Task: estimate the SevenNet-l3i5 (machine-learned potential) result for ordered Ge₀.₅Si₀.₅O₂ (space group C2/m, monoclinic).
Answer: E − E(Pmn21 ordering) -1.153 meV atom⁻¹

Task: estimate the rSCAN result for rock-salt titanium mononitride (space group Fm-3m, cubic) (uniaxial [001] strain of +2%).
Answer: DOS within ~0.2 eV of EF 0.414 states/eV per atom, ⟨vF⟩ 7.200 10⁵ m/s, strain energy per atom 6.248 meV atom⁻¹ and σ (uniaxial, tension positive) 10.48 GPa

Task: estimate the PET-OMat-S (machine-learned potential) result for LiCuZr₄Sb₆ (space group I-42m, tetragonal).
Answer: volume 23 Å³ per atom

Task: estimate the MACE-MPA-0 (machine-learned potential) result for Sr₂NbGaO₆ (space group Fm-3m, cubic).
Answer: E_form -2.8 eV/atom

Q: What does PBEsol give for Cu₂InAlTe₄ (space group I-4, tetragonal)?
A: The me* is 0.06 m0.

Task: estimate the MACE-MPA-0 (machine-learned potential) result for BaZr₃O₆ (space group P4/mmm, tetragonal).
Answer: min. optical phonon freq. at Γ (imag. as negative) -205.3 cm⁻¹

As measured, SiRu (Pm-3m) has a density of 8.5 g/cm³ (β, B2) and a = 2.913 Å (powder).
Task: estimate the PBE result for CsCl-type SiRu (space group Pm-3m, cubic).
Answer: density ρ 8.475 g/cm^3, ⟨dNN⟩ 2.543 Å, lattice parameter a 2.936 Å and average Si-site bond length (8 nearest neighbors) 2.543 Å

Experimentally, SnO2 (tetragonal, P42/mnm) has a band gap of 3.6 eV.
Q: What does LDA give for SnO2 (space group P6422)?
A: The computed Eg is 2.0 eV.